Calculated properties

[PBEsol+D3(BJ)] Na3SbS4 (I-43m), at 0.5 GPa: electron effective mass m* = 0.72 m_e
[GW (G0W0@PBE)] zinc-blende SiGe (F-43m): calculated Eg^dir = 2.202 eV
[GGA-PBE] Hf5ZrN6 (P-62m, hexagonal), +2.25% axial strain in the [0001] direction: lattice parameter along the a axis = 5.460 angstrom, length of lattice vector c = 5.582 angstrom, density ρ = 12.30 g/cm^3, nearest-neighbor distance averaged over all atoms = 2.284 angstrom, shortest N nearest-neighbour distance = 2.279 angstrom, maximum distance from N to its first-shell neighbors = 2.311 angstrom
[GGA-PBE] P-Ti3AlC: DOS within ~0.2 eV of EF = 0.582 states/eV per atom
[GGA-PBEsol] V5CN4 (R-3m, rhombohedral): cell volume per atom = 8.5 Å3/atom
[rev-vdW-DF2] CaF2 (Fm-3m) (remark: without LO-TO splitting): highest Γ-point phonon frequency = 315 cm-1; vs experiment: highest zone-centre phonon = 320 cm⁻¹ (fluorite, Raman spectroscopy)
[GGA-PBEsol] InAlPSb (Pmm2), +1.5% uniaxial strain along [100]: strain energy = 1.531 meV per atom, applied uniaxial stress (σ > 0 for tension) = 1.209 GPa
[PBE+D3(BJ)] WMoS2Te2 (P-6m2, hexagonal), (0001) biaxial strain, ε = +4.5%: strain energy = 49.14 meV per atom, average in-plane stress (tensile positive) = 8.135 GPa
[GGA-PBEsol] Cs5RbCl6 (P-3m1, trigonal): calculated bandgap = 4.90 eV
[PET-OMat-S+D3(BJ) (machine-learned potential)] ZnGaAlSe4 (I-4, tetragonal) (remark: without LO-TO splitting): highest Γ-point phonon frequency = 372 cm-1
[GGA-PBE] YAl7N8 (P3m1): hole effective mass (harmonic mean over directions) = 1.093 m_e
[GGA-PBEsol] La3Y3TaNbO14 (P1): lattice parameter along the a axis = 6.500 angstrom, lattice parameter b = 6.520 angstrom, length of lattice vector c = 7.605 angstrom, density ρ = 6.497 g/cm^3, nearest-neighbor distance averaged over all atoms = 2.098 angstrom
[HSE] Si4Ge3Sn (Pm, monoclinic), (001) biaxial strain, ε = -2%: calculated Eg^dir = 0.451 eV
[CHGNet 0.3.0 (machine-learned potential)] Te (Pm-3m, cubic): second-order elastic constant C11 = 44.29 GPa, second-order elastic constant C12 = 56.92 GPa, second-order elastic constant C44 = 1.66 GPa
[r²SCAN] siderite (FeCO3) (R-3c, rhombohedral), -3% axial strain in the [1-100] direction: lattice parameter along the a axis = 4.615 angstrom, length of lattice vector c = 15.15 angstrom, density ρ = 4.045 g/cm^3, nearest-neighbor distance averaged over all atoms = 1.452 angstrom, shortest O nearest-neighbour distance = 1.289 angstrom, maximum distance from O to its first-shell neighbors = 1.291 angstrom; vs experiment: unstrained FeCO3 (siderite, R-3c): a = 4.72, c = 15.46 Å, density = 3.9 g/cm³ (given as specific gravity)
[PET-OMat-S (machine-learned potential)] Ga2Al3As4Sb (R3m, rhombohedral): heat of formation = -0.33 eV atom⁻¹
[GGA-PBEsol] CaCdGeP2 (P6_3mc, hexagonal), -2% axial strain in the [11-20] direction: lattice parameter along the a axis = 3.958 angstrom, length of lattice vector c = 16.80 angstrom, density ρ = 4.242 g/cm^3, nearest-neighbor distance averaged over all atoms = 2.559 angstrom, shortest Cd nearest-neighbour distance = 2.508 angstrom, maximum distance from Cd to its first-shell neighbors = 2.641 angstrom
[PW91] B2 FeCo (Pm-3m, cubic): net spin moment = 2.24 Bohr magnetons per atom; vs experiment: saturation moment per atom = 2.35 μB (CuZn type, 0 K, ordered state)
[GGA-PBE] Pt (Fm-3m, cubic): incompressibility = 250 GPa; vs experiment: bulk modulus = 277 GPa (fcc)
[LDA] MoVTe2Se2 (P3m1): cell volume per atom = 21.7 Å3/atom
[SCAN] BiRuAl2O6 (R3, rhombohedral): calculated bandgap = 0.00 eV
[GGA-PBEsol] HfTi3O8 (C2/m, monoclinic), (100) biaxial strain, ε = +2%: electron effective mass m* = 0.91 m_e
[GGA-PBEsol] CuInSe2 (R3m, rhombohedral), -2% axial strain in the [11-20] direction: average transverse strain = 0.693 %
[GGA-PBEsol] HfMoN2 (P4/mmm, tetragonal) (remark: without LO-TO splitting): highest Γ-point phonon frequency = 494 cm-1